DFT results

Calculations on B19 PtV (ε_[100] = +1.2%, uniaxial) with DFT-LDA yield a cell volume per atom of 13.6 Å^3/atom. Experiment gives unstrained PtV (P4/mmm) a volume of 14.08 Å³/atom (diffraction).
With r²SCAN, we obtain for CrB-type BNb (ε_[100] = +1%, uniaxial) a cell volume per atom of 11.5 Å^3/atom. Experiment gives unstrained BNb (Cmcm) a volume of 11.39 Å³/atom (diffraction).
With PET-OMat-S (machine-learned potential), we obtain for Pb4Se5TeZn2 [P-3m1, trigonal] a cell volume per atom of 27.1 Å^3/atom.
With r2SCAN+D3(BJ), we obtain for CClN [R3m, rhombohedral] a cell volume per atom of 19.5 Å^3/atom. In the lab, CClN (Pmmn) shows a volume of 21.63 Å³/atom (diffraction).
Calculations on calcium iron bismuth oxide (Ca2FeBiO6) [C2/m, monoclinic] with r²SCAN (remark: not the ground state) yield a cell volume per atom of 12.6 Å^3/atom.
With GGA-PBEsol, we obtain for chalcopyrite AgAlS2 a cell volume per atom of 20.7 Å^3/atom. In experiments on it, the volume is 20.80 Å³/atom (diffraction).
With GGA-PBEsol, we obtain for lead ruthenium sulfide (PbRu2S6) [P-31m, trigonal] a cell volume per atom of 18.2 Å^3/atom.
With SOGGA, we obtain for the Nb-Cu-Al compound NbCu2Al [Fm-3m, cubic] a cell volume per atom of 13.7 Å^3/atom.